compound  space group  functional  result  observed
Ba₂SiS₄  P2₁/m  r2SCANh  calculated least direct gap 4.20 eV; density 3.75 g/cm³; energy above competing phases -42 meV/atom  Ba2SiS4 (orthorhombic, Pnma): density = 3.88 g/cm³ (direct density measurement)
MgO  Fm-3m  r2SCANh  calculated least direct gap 6.64 eV; density 3.63 g/cm³  band gap = 7.8 eV, density = 3.56 g/cm³ (periclase)
LiYbBi  Pnma  DFT-HSE06  calculated least direct gap 0.40 eV  -
Mg₂IrH₇  Fm3̄m  DFT-HSE06  calculated least direct gap 3.12 eV  -
Cd2SeS  P3m1  DFT-HSE06  calculated least direct gap 1.68 eV; density 5.12 g/cm³; energy above competing phases 8 meV/atom  -
KLi₂S₂  I4/mmm  DFT-PBE  calculated least direct gap 0.50 eV  -
ordered Cs₀.₅Li₀.₅MgBi  P4/nmm  HSEsol  calculated least direct gap 1.27 eV; density 5.39 g/cm³; energy above competing phases 8 meV/atom  -
Na₂BiSb  P2₁/c  DFT-HSE06  calculated least direct gap 0.79 eV  -